With the study of adsorption in HSE06+D4 (starting from r2SCAN's structures), we obtain for a (1 0 $\bar{1}$)-oriented surface of V$_{5}$NbC$_{3}$ (space group No. 12) a H* adsorption energy ΔE$_{ads}$ (hybrid DFT, HSE06+D4) of -1.41 eV.

With vdW-DF3-opt2, we obtain for As$_{2}$P$_{9}$ (space group No. 15) a cell volume per atom of 22.4 Å³ per atom.

Calculations on ScCuSb (space group P63mc) with GGA-PBEsol yield a D$_{calc}$ of 6.49 g cm⁻³, an energy relative to the most stable decomposition products of 52 meV per atom and a DOS(E$_{F}$) of 0.32 per eV per atom.

With r²SCAN, we obtain for PtMo$_{2}$ (space group No. 11) a ΔE$_{f}$ of -0.15 eV atom⁻¹.

With HSE06, we obtain for AuSrO$_{2}$ (space group No. 12) a theoretical band-gap energy of 2.86 eV.

With r²SCAN, we obtain for a (1 1 1)-oriented surface of PrCaGe$_{3}$ (space group No. 63) a specific surface energy of 0.61 J m-2.

With r²SCAN, we obtain for La$_{15}$Ge$_{9}$O (space group No. 186) a cell volume per atom of 29.2 Å³ per atom.

Calculations on the (10-11) surface of NaInSe2 (space group R-3m) with r²SCAN yield a specific surface energy of 0.40 J m-2.

Calculations on AlLaSr$_{2}$O$_{5}$ (space group No. 69) with HSE06 yield a cell volume per atom of 14.3 Å³ per atom.

Calculations on PdRuV (space group No. 129) with r²SCAN yield a maximum on-site magnetic moment of 0.88 Bohr magnetons, a net magnetization of 0.00 T, an unsigned degree of spin polarisation at E$_{F}$ of 0.00 % and an E(lowest non-FM order) − E(FM) of -13 meV per magnetic atom.

Calculations on a (0 0 1)-oriented surface of CoFe$_{2}$ (space group No. 139) with r²SCAN yield a specific surface energy of 2.85 J m-2.

Calculations on a (1 1 0)-oriented surface of SnCuCoHf (space group No. 216) with r²SCAN yield a specific surface energy of 1.50 J m-2.

Calculations on Sc$_{2}$MgSiO$_{6}$ (space group No. 14) with r²SCAN yield a D$_{calc}$ of 4.20 g cm⁻³ and an atomisation energy per atom of 6.53 eV atom⁻¹.

Calculations on Ru$_{2}$CaO$_{6}$ (space group No. 162) with r²SCAN yield a cell volume per atom of 12.7 Å³ per atom.

Calculations on VCr$_{2}$O$_{5}$ (space group No. 63) with r²SCAN yield a maximum on-site magnetic moment of 2.31 Bohr magnetons, a net magnetization of 0.94 T and an E(lowest non-FM order) − E(FM) of 3 meV per magnetic atom.

Calculations on La4Rh3 (space group I-43d) with r²SCAN yield a ΔE$_{f}$ of -0.74 eV atom⁻¹.

With derived from HSE06, and from the study of doping limits (r2SCAN, against HSE06's band edges), we obtain for La2CdPdO6 (space group P21/c) an energy difference between the n-type and p-type doping limits of 1.16 eV.

With r²SCAN, we obtain for Hf$_{2}$Sc$_{20}$Ba$_{4}$Cs$_{2}$Ge$_{6}$N$_{17}$ (space group No. 139) an energy relative to the most stable decomposition products of 88 meV per atom, an atomisation energy per atom of 5.68 eV atom⁻¹ and a DOS(E$_{F}$) of 0.21 per eV per atom.

Calculations on AlSiS3 (space group R-3) with the RPA on parting layers (on PBEsol's orbitals, with r2SCAN+rVV10's spacing and relaxation) yield a RPA interlayer binding energy of 15.7 meV/Å^2.

With r²SCAN, we obtain for Nb$_{7}$GaO$_{12}$ (space group No. 1) a D$_{calc}$ of 6.70 g cm⁻³, an energy relative to the most stable decomposition products of 167 meV per atom, an atomisation energy per atom of 6.49 eV atom⁻¹ and a DOS(E$_{F}$) of 0.18 per eV per atom.

With GGA-PBEsol, we obtain for AuY$_{3}$O$_{6}$ (space group No. 65) a compression modulus of 153 GPa.

With r²SCAN, we obtain for Ba2(SO4)2·H2O (space group P1) a cell volume per atom of 15.3 Å³ per atom.

Calculations on Ba$_{2}$OTe (space group No. 129) with HSE06 yield a theoretical minimum direct band gap of 2.65 eV and a theoretical E$_{g}$^SOC of 2.40 eV. Experimentally, it has an optical gap of 2.93 eV (for light polarised perpendicular to c, at an unstated temperature, by optical absorption, on a thin flake of a single crystal) and an optical gap of 3.0 eV (approximate value).

Calculations on Zn$_{2}$Ba$_{4}$O (space group No. 123) with r²SCAN yield a compression modulus of 27 GPa.